First-principles data

1. Ag16Cd7TiSi8O32 (P1): HSE theoretical band gap 0.98 eV
2. Mg16HfTi7O32 (C2): r2SCANh theoretical band gap 4.96 eV
3. beta-K2SO4: HSE theoretical band gap 7.37 eV
4. Ti18Si36N (Amm2), no spin: r²SCAN theoretical band gap 0.00 eV
5. InCuOS (C2/m): HSE theoretical band gap 0.00 eV
6. CoP3 (Im-3): r2SCAN+rVV10 theoretical band gap 0.00 eV [lab value: optical gap = 0.45 eV (at an unstated temperature)]
7. In31MnO32 (I4mm): HSEsol theoretical band gap 1.16 eV
8. CdHg3Mg8Se12 (P1): HSEsol theoretical band gap 2.27 eV
9. SrSbSe3 (P2_12_12_1): HSE theoretical band gap 0.91 eV
10. zinc-blende ZnSe (F-43m): DD-r2SCANH with spin-orbit coupling theoretical band gap 2.68 eV [lab value: band gap = 2.7 eV (zincblende, 298 K)]
11. monazite LaPO4: HSE theoretical band gap 7.50 eV [lab value: band gap = 8.7 eV]
12. NdLiS2 (I4_1/amd): DD-r2SCANH (remark: 4f levels left out) theoretical band gap 3.21 eV